In2NAs in P3m1 by LDA -> volume 21.0 Å³ per atom
ZrPtS2Se2, sheet by HSE06@PBE -> calculated smallest direct gap 1.790 eV
1T-SnSSe, biaxially strained by +1.2% in the (0001) plane by PBE+D3(BJ) (remark: without LO-TO splitting) -> highest zone-center phonon 297 cm⁻¹
Fe in Im-3m, spins alternating (001) planes by LDA (remark: doubtful) -> energy relative to the ferromagnetic start 246.4 meV per Fe atom
Cd2Zn2STe3 in Cm by PBE0@PBE -> calculated band gap 2.02 eV
SnS, sheet by GGA-PBE -> calculated band gap 1.17 eV
ZrAsBr, two-dimensional structure, in-plane εxx = εyy = +4% by LDA -> calculated band gap 1.77 eV
SrPbNb₂O₆ in P4/mmm by WC -> density of states within about 0.2 eV of the Fermi level 0.328 states/eV per atom
PbSi₅N₈ in R3̄m, in the unit cell of GeSi₅N₈ by GGA-PBE -> shear modulus (Hill average) 216.5 GPa, Young's modulus (Hill average) 541.4 GPa, elastic constant C11 651.5 GPa, elastic constant C12 198.9 GPa, elastic constant C13 203.9 GPa
lanthanum scandate (LaScO₃) in C2/m by WC -> calculated smallest direct gap 3.845 eV; vs experiment: LaScO3 (Pnma): band gap 6.0 eV (onset of optical conductivity)
SrPbO2 in P4/mmm by GGA-PBEsol -> volume 17.1 Å³ per atom
HfSi₃O₈ in P4̄ by GGA-PBE -> calculated smallest direct gap 4.961 eV
Ba₂ZrPbO₆ in P4/mmm, biaxially strained by +0.5% in the (110) plane by vdW-DF-C09 -> calculated smallest direct gap 1.353 eV
CaCdCl4, sheet, -1.5% uniaxial strain in its plane, at right angles to a shortest lattice vector by RPBE -> energy relative to the unstrained cell 0.982 meV/atom, uniaxial stress, positive in tension -0.323 N/m
ordered Mg₀.₅Zn₀.₅O in P4/mmm, biaxially strained by +3% in the (001) plane by LDA+U -> energy relative to the unstrained cell 14.64 meV/atom, mean in-plane stress, positive in tension 8.273 GPa
bismuth scandate (BiScO₃) in R3m, under 5 GPa by HSEsol -> calculated band gap 4.08 eV
TiWAl₆ in P4/mmm, biaxially strained by -1.6% in the (001) plane by PET-OMAD-S (machine-learned potential) -> energy relative to the unstrained cell 7.952 meV/atom, mean in-plane stress, positive in tension -5.191 GPa
BiSbSeTe₂ in R3m, under 3 GPa by PBE+D3(BJ) -> lowest optical phonon at the zone centre (negative if imaginary) 51.37 cm⁻¹
Ni₃Ag₃Al₂ in Pmm2, biaxially strained by +1% in the (001) plane by EAM (force field) -> energy relative to the unstrained cell 1.284 meV/atom, mean in-plane stress, positive in tension 1.347 GPa
Cd₃Hg₃Zn₂Se₈ in Cmm2, biaxially strained by +2.4% in the (001) plane by GGA-PBEsol -> calculated band gap 0.00 eV
Gd₆Cu₁₆Ge₇ in Fm3̄m by PBE+U -> volume 16.4 Å³ per atom
NaHg₃ in Pm3̄m by AM05 (remark: doubtful: the pseudopotential, basis or grid may have caused an error) -> shear modulus (Hill average) 22.20 GPa, Young's modulus (Hill average) 60.45 GPa, elastic constant C11 90.25 GPa, elastic constant C12 63.90 GPa, elastic constant C44 31.49 GPa
yttrium orthoferrite (YFeO₃) in Pm3̄m, in the unit cell of YAlO₃ by r²SCAN -> magnetic moment 0.58 μB per atom
In2GeSiO7 in Cm, +0.8% biaxial strain in the (001) plane by HSE06@PBE -> calculated smallest direct gap 4.190 eV
Ta2CrN3 in P-62m by MACE-MPA-0 (machine-learned potential) -> volume 10.7 Å³ per atom
InScO₃ in R32 by LDA (remark: doubtful) -> hole mass (harmonic mean over directions) 1.367 m_e
PtCoB₂ in I4̄m2 by r²SCAN (remark: doubtful: it includes the strain energy of another functional's geometry) -> formation energy -0.03 eV per atom
Ag₂ClF in P4/mmm by GGA-PBEsol (remark: without LO-TO splitting) -> highest zone-center phonon 260 cm⁻¹
tausonite (STO), biaxially strained by +0.75% in the (001) plane by AM05 (remark: doubtful) -> hole mass (harmonic mean over directions) 1.148 m_e
silver carbonate (Ag₂CO₃) in C2/m by GGA-PBE -> volume 14.0 Å³ per atom; vs experiment: Ag2CO3 (P21/m): volume 12.57 Å³/atom (diffraction)
InGaSb2 in P3m1 by LDA -> volume 30.7 Å³ per atom
yttrium fluoride (YF₃) in Pnma, biaxially strained by +3% in the (001) plane by GGA-PBE -> energy relative to the unstrained cell 8.629 meV/atom, mean in-plane stress, positive in tension 3.229 GPa